First-principles data

compound  symmetry  system  theory  remark  result  experiment
ZnTe  F-43m  -  B3LYP  -  calculated band gap 2.05 eV  band gap 2.2 eV (sphalerite)
tetragonal STl  No. 140  -  PBE+D3  -  calculated least direct gap 0.89 eV  STl (α-NaFeO2 type, R-3m): optical gap 1.0 eV (normal conditions, approximate, optical absorption)
Eu2O12W3  No. 15  based on the r2SCAN crystal structure  r2SCAN with independent particles and r2SCAN's gap  at long wavelengths  refractive index 2.29; birefringence 0.143  -
KF  Fm-3m  -  revPBE+D3  -  calculated least direct gap 6.29 eV  band gap 10.8 eV
cubic SnTe  -  -  AM05  -  lattice constant a 6.298 Å  a = 6.327 Å (β, cubic)
α-Cr2O3  -  -  r2SCANh  -  elastic constant C33 372 GPa; elastic constant C44 163 GPa; elastic constant C66 114 GPa  C33 362 GPa (single crystal), C44 159 GPa (single crystal)
rhombohedral Sb2Te3  R-3m  -  DFT (r2SCAN)  the highest polar mode's  TO phonon at Γ 157 cm⁻¹  -
CeCu2Si2  I4/mmm  -  RPBE  in its own antiferromagnetic order  net magnetic moment 0.00 μB/atom  -
cubic perovskite CoF3K  -  -  rev-vdW-DF2  -  formation energy -2.30 eV/atom  -
cubic RbBH4  F-43m  -  optB88-vdW  -  bulk modulus 16 GPa  RbBH4 (Fm-3m): bulk modulus 14.5 GPa
periclase (MgO)  -  based on the r2SCAN crystal structure  r2SCANh  -  calculated least direct gap 6.55 eV  band gap 7.7 eV (rock salt)
Ba3Gd2P4S16  No. 60  -  r2SCAN+D3  -  volume 24.9 Å³/atom  volume 24.87 Å³/atom (293 K, diffraction)